First-principles data

Calculations on LaAlS3 (I-4m2) (on the lattice of LaAlSe3) with PET-OMat-S+D3(BJ) (machine-learned potential) yield a K0 of 35 GPa.

Calculations on the hafnium vanadium niobium nitride Hf2VNb3N6 (P3m1) with MACE-MPA-0 (machine-learned potential) yield a K0 of 264 GPa.

Calculations on the Ru-Co-Pt-Ir compound RuCoPtIr (P4mm) with SevenNet-0 (machine-learned potential) yield a K0 of 161 GPa.

With DFT (PBE), we obtain for the indium silver oxide InAg3O2 (R-3m) a K0 of 42 GPa.

Calculations on ordered Ga0.5Al0.5P (R3m) with SevenNet-0 (machine-learned potential) yield a K0 of 78 GPa.

With SevenNet-0 (machine-learned potential), we obtain for rock-salt SnSe (Fm-3m) a K0 of 48 GPa. Measurements on SnSe (Pnma) find a bulk modulus of 31 GPa (isothermal).

With vdW-DF-cx, we obtain for SiC (P-6m2) a K0 of 101 GPa. When SiC (3C zinc blende, F-43m) is measured, the bulk modulus is 237 GPa (powder XRD in diamond anvil cell).

Calculations on GaAl6BN8 (P-42m) with PET-OMAD-S (machine-learned potential) yield a K0 of 208 GPa.

Calculations on the Fe-Pt-Ni compound FePtNi2 (Pmm2) with EAM (force field) yield a K0 of 179 GPa.

Calculations on zinc blende MgSe (F-43m) with r2SCAN+D4 yield a K0 of 51 GPa. In experiments on MgSe (Fm-3m), the bulk modulus is 62.8 GPa (powder, energy-dispersive X-ray diffraction under pressure).

Calculations on GeHfO4 (P21) with SevenNet-0 (machine-learned potential) yield a K0 of 101 GPa. In experiments on GeHfO4 (I41/a), the bulk modulus is 242 GPa (high-pressure angle-dispersive powder X-ray diffraction).

With DFT (PBEsol), we obtain for the titanium vanadium tantalum carbide Ti2VTa2C5 (R-3m) a K0 of 305 GPa.

Calculations on Au2HgSiTe4 (I-42m) with DFT (PBEsol) yield a K0 of 55 GPa.

Calculations on HfZrGeTiO8 (I-4) with SevenNet-0 (machine-learned potential) yield a K0 of 203 GPa.

With MACE-MPA-0 (machine-learned potential), we obtain for the Th-Ir-Zn compound ThIrZn (P-62m) a K0 of 118 GPa.

Calculations on Si (Ia-3) with DFT (PBE) yield a K0 of 83 GPa. In the lab, it shows a bulk modulus of 117 GPa (Si-III (bc8), pressure derivative fixed at 5, compression).